DFT results

Crystal & Space group & Case & Method & Calculated band gap [eV] & measured \\
\hline
CrRu5 & Cm & (010) surface, 8.0 Å film & PBEsol & 0.00 & - \\
CuAg$_{2}$Mg & No. 139 & - & TM & 0.00 & - \\
PdPt (11$\bar{2}$0) & No. 187 & d$_{slab}$ = 6.8 Å & HSE12 & 0.00 & - \\
CrRaS$_{2}$ & - & thin film exposing the (001) face, ~9 Å thick, indexed on the ordered crystal's axes, outermost S replaced by Se & PBEsol & 0.00 & - \\
FeCr$_{4}$Nb$_{5}$ (1 0 1) & No. 123 & d$_{slab}$ = 6.0 Å & HSE06 & 0.00 & - \\
AgPtY$_{2}$ (1 1 0) & No. 123 & d$_{slab}$ = 7.4 Å & WC & 0.00 & - \\
WMg$_{3}$N$_{4}$ & No. 12 & - & B3PW91 & 3.37 & - \\
Au$_{5}$Pd$_{4}$ (1 0 0) & No. 139 & d$_{slab}$ = 8.5 Å & r²SCAN & 0.00 & - \\
AlGa$_{2}$Mg$_{3}$ (0 1 0) & No. 72 & d$_{slab}$ = 7.1 Å & HSE06 & 0.00 & - \\
Fe$_{2}$NbZrAs$_{2}$ & No. 31 & - & HSE06 & 0.00 & - \\
RhIr$_{2}$ (0 0 1) & No. 141 & d$_{slab}$ = 11.4 Å & HSE06 & 0.00 & - \\
Cu$_{2}$NiTi (0 1 0) & No. 11 & d$_{slab}$ = 3.8 Å & HSE06 & 0.00 & - \\
cubic SnBaO$_{3}$ & - & - & DD-RSH-CAM & 3.95 & band gap 2.95 eV (cubic perovskite, single crystal, optical transmission) \\
Ga$_{2}$InRhSc$_{4}$ (10$\bar{1}$0) & No. 166 & d$_{slab}$ = 6.8 Å & HSE12s & 0.00 & - \\
ZnNa$_{2}$PH (1 0 0) & No. 11 & d$_{slab}$ = 17.9 Å & LDA & 1.45 & - \\
PdBaO$_{3}$ & No. 186 & - & HSE06 & 3.46 & - \\
ZnTe & No. 166 & freestanding sheet, number of layers: 1 & HISS & 2.21 & bulk ZnTe (F-43m): band gap 2.2 eV (approximate) \\
Ti$_{2}$SiAsTe$_{2}$ & No. 115 & - & HSE06+D3(BJ) & 0.00 & - \\
SnSSe & No. 49 & - & r²SCAN50 & 5.09 & SnSSe (alloy, P-3m1): band gap 1.59 eV (nanostructure, diffuse reflectance) \\
La3GeS2 & Immm & (100) surface, 8.5 Å film & HSE06 & 0.00 & - \\
In$_{2}$SiS$_{3}$ & No. 2 & freestanding sheet, 2-layer slab & HSE06 & 2.49 & - \\
PtHfGe & No. 62 & - & HISS+SOC & 0.00 & - \\
InAlPSb & R3m & (11-20) surface, 6.3 Å film & HSEsol+SOC & 0.79 & - \\
InB$_{2}$P$_{2}$As (11$\bar{2}$0) & No. 156 & d$_{slab}$ = 5.2 Å & HSE06 & 0.50 & - \\
Au$_{2}$Sr$_{2}$Ge$_{3}$ & No. 63 & - & HSE06 & 0.00 & - \\
CuBi$_{2}$O$_{4}$ (1 0 0) & No. 139 & d$_{slab}$ = 9.8 Å & HSE06 & 0.00 & bulk CuBi2O4 (P4/ncc): optical gap 1.76 eV (UV-vis absorption edge) \\
NiNbZrP (0 1 0) & No. 11 & d$_{slab}$ = 8.9 Å & TM & 0.00 & - \\
NiPd$_{2}$ (0 0 1) & No. 139 & d$_{slab}$ = 10.9 Å & r²SCAN & 0.00 & - \\
Pb$_{2}$MgS$_{3}$ & No. 164 & - & r²SCAN+SOC & 0.45 & - \\
Zr$_{2}$HfCN$_{2}$ (1 1 0) & No. 139 & d$_{slab}$ = 11.4 Å & r²SCAN & 0.00 & - \\
SrAg2Te2 & P-3m1 & (10-11) surface, 14.2 Å film & N12 & 1.06 & - \\
MgCa$_{4}$ (1 1 0) & No. 87 & d$_{slab}$ = 20.3 Å & HSE06 & 0.00 & - \\